According to PBE, RhAl3 (P-6m2) (on the lattice of CoAl3) has a density of states within about 0.2 eV of the Fermi energy of 0.438 states/eV per atom and a ⟨vF⟩ of 5.227 10⁵ m/s.
According to GFN1-xTB (tight binding), Si3C (R3m) (-1% uniaxial strain along [0001]) (remark: doubtful: it relaxed to a cell whose proportions differ from the given one's by over 8%; without LO-TO splitting) has a highest-frequency Γ mode without LO–TO splitting of 650 1/cm.
According to r²SCAN+D3(BJ), ZrSiO4 (Cmmm) has a mean atomic volume of 10.2 Å3/atom. Measurements on ZrSiO4 (I41/amd) find a volume of 10.91 Å³/atom (diffraction).
At the PBE level, fluorite-type NiSi2 (-2% uniaxial strain along [111]) shows a mean atomic volume of 13.3 Å3/atom. In the lab, unstrained NiSi2 (Fm-3m) shows a volume of 13.17 Å³/atom (diffraction).